Crystal; Space group; System; experiment; Functional; Remark; Result
NiPdSi2; #123; -; -; PBEsol; doubtful: it relaxed to a cell whose proportions differ from the given one's by over 8%; "directionally averaged resistivity–mean free path product 9.402 10⁻¹⁶ Ω m²; product of resistivity and electron mean free path in the ab plane 9.453 10⁻¹⁶ Ω m²; (ρλ)_c 9.301 10⁻¹⁶ Ω m²; ν_VRH 0.456; longitudinal acoustic velocity (polycrystalline average) 5.236 km/s; transverse sound velocity vt of the polycrystalline aggregate 1.493 km/s"
germanium disulfide (GeS2); #122; +1.2% (110) biaxial strain; -; rev-vdW-DF2; doubtful: it relaxed to a cell whose proportions differ from the given one's by over 8%; "ΔE vs. the undeformed cell 1.148 meV/atom; half-trace of the in-plane stress tensor (compression negative) 0.651 GPa"
germanium ditelluride (GeTe2); #122; -; -; PET-OMat-S (machine-learned potential); doubtful: it relaxed to a cell whose proportions differ from the given one's by over 8%; V/N 37.1 Å^3/atom
CoMo2Ta3; #123; -; -; EAM (force field); -; bulk modulus B 196 GPa
platinum digermanide (PtGe2); #225; -; PtGe2 (Pnnm): volume 17.39 Å³/atom (diffraction); HSE03; -; V/N 18.1 Å^3/atom
Al3ScSi2O10; #34; -; -; r2SCAN; without LO-TO splitting; top zone-centre optical mode 1060 cm⁻¹
GaAg8; #139; -; -; r2SCAN; -; minimum optical phonon frequency ω_min at the Γ point (imaginary modes negative) 80.29 cm⁻¹
Sc2CF2; #166; +2.25% biaxial strain parallel to (0001), zero out-of-plane strain; -; LDA; -; computed smallest valence-to-conduction band gap at the same k-point 1.454 eV
InAl2NAs2; Cm; at 4 GPa; -; r2SCAN; -; minimum optical phonon frequency ω_min at the Γ point (imaginary modes negative) 67.02 cm⁻¹
AgPt3Ca2; #166; -; -; mBEEF; -; DOS near EF (about ±0.2 eV) 0.521 states/eV per atom
In4N3As; #156; -; -; PET-OMat-S (machine-learned potential); -; V/N 18.9 Å^3/atom
Ge2S3Se; #6; +2% (100) biaxial strain; -; HSE06; -; computed smallest valence-to-conduction band gap at the same k-point 1.141 eV